Experimentally, MgTi2O5 (Cmcm) has a volume of 11.37 Å³/atom (diffraction). With r²SCAN, we obtain for karrooite (MgTi2O5) (space group Cmcm) a cell volume per atom of 11.3 Å^3/atom.
With r²SCAN, we obtain for CaPtGa (space group Pnma) an enthalpy of formation of -0.99 eV atom⁻¹.
With phonons at Γ and the response to a field (r2SCAN), we obtain for Y₂Mo₄O₁₅ (space group P2₁/c) a static dielectric constant εs (AMSET input) of 8.7 and an effective polar phonon frequency in energy units of 53 meV.
Calculations on NiIn₂O₄ (space group P4₁22) with r2SCANh yield a calculated minimum direct energy gap of 1.78 eV, a volumetric mass density of 6.80 g cm⁻³ and an energy relative to competing phases of 39 meV/atom.
In the lab, ZnTa2O6 (Pbcn) shows a band gap of 4.36 eV. With r2SCANh, we obtain for ZnTa₂O₆ (space group Pbcn) a calculated bandgap energy of 5.23 eV.
With AMSET without the carriers' screening of phonons (r2SCAN's bands fitted to HSE06's, with spin-orbit coupling), we obtain for SrY₂Te₄ (space group P2/m) a relative contribution of polar optical phonons to hole scattering in the pure crystal at 600 K of 98 %, a thermoelectric power factor (PF) anisotropy ratio, best/worst axis, with hole doping optimized for the best axis (AMSET, T = 600 K) of 2.5, a p-type PF_max (AMSET, best axis, 600 K) of 6.2 μW/(cm K²), a hole conductivity σp from AMSET (10¹⁹ holes/cm³, 600 K) of 24 S/cm and a hole mobility at p = 10¹⁹ cm⁻³ and 600 K (AMSET) of 15 cm²/Vs.
When MgS (Fm-3m) is measured, the volume is 17.61 Å³/atom (diffraction). With r²SCAN, we obtain for wurtzite MgS (space group P6₃mc) a cell volume per atom of 22.6 Å^3/atom.
Calculations on Ba₂GaPSe₂ (space group Pnma) with r2SCAN with the gap of HSE06, with independent particles yield a film k at 248 nm of 1.29 and a film refractive index at 248 nm of 2.77.
Calculations on VMnCo4Ge2 (space group P4/mmm) with r²SCAN yield an enthalpy of formation of -0.28 eV atom⁻¹.
With r2SCAN+rVV10, we obtain for WAs₂ (space group C2/m) a cell volume per atom of 16.9 Å^3/atom.
In experiments on FeO (Fm-3m), the ordered moment is 4.03 μB (for Fe, for the composition Fe₀.₉₉O, at 8 K, by neutron diffraction, on a powder). With r2SCAN+U, we obtain for FeO (space group C2/c) a maximum local magnetic moment of 3.39 μ_B, a saturation magnetisation μ_0M_s of 0.00 T and an energetic preference for ferromagnetism over the lowest-lying alternative ordering of -52 meV per magnetic atom.
With r²SCAN, we obtain for MgBeSn₂P₄ (space group I-4) a cell volume per atom of 22.3 Å^3/atom.